Within DFT (r2SCAN), Al₃Ru₂ (space group I4/mmm) is found to have an average Ru Bader charge of -2.87 e and an average Al Bader charge of 1.91 e.
Within r²SCAN+rVV10, C6H9NO5S (space group P21) is found to have an abs(C_Q) for S of 9.19 MHz and a highest S NQR frequency of 4.66 MHz.
Within r²SCAN+U+rVV10, SrIn2CrBr6 (space group P-1) is found to have an effective density of states in the valence band at room temperature of 1.2e+20 cm⁻³, an energy separation to the next valence band of the same spin of 0.49 eV and an E_VBM − E_VBM(opposite spin) of 0.79 eV.
Zr2NbRu3 (space group Cmmm) was studied in DFT (r2SCAN), where its Re ε_r at 633 nm wavelength equals 8.2 and its imaginary permittivity ε″ at 633 nm equals 26.
Na2NpTe3 (space group C2/m) was studied in r²SCAN+rVV10, where its formation enthalpy equals -1.17 eV/atom.
As measured, C2H5O2N (P31) has a volume of 7.78 Å³/atom (153 K, diffraction). Within r²SCAN+rVV10, gamma-glycine (C₂H₅O₂N) (space group P3₁) is found to have a cell volume per atom of 7.5 Å^3/atom.
Within DFT (r2SCAN), Li2ZnGeO4 (space group Pmn21) is found to have a bulk-to-shear modulus ratio of 2.06, a compressional wave velocity of 6.13 km/s, a shear-wave speed c_s of 3.33 km/s, an average elastic wave velocity v_m of 3.71 km/s, a Debye temperature of 502 K and a minimum lattice thermal conductivity of 1.5 W/mK.
Within r²SCAN+U, F₆Fe₃O₈P₃Rb (space group C2/c) is found to have an EFG tensor eigenvalue V_zz for Rb of -4.25 ×10²¹ V/m², an EFG asymmetry parameter η at the Rb site of 0.37, an abs(C_Q) for Rb of 13.7 MHz and a highest Rb NQR frequency of 7.03 MHz.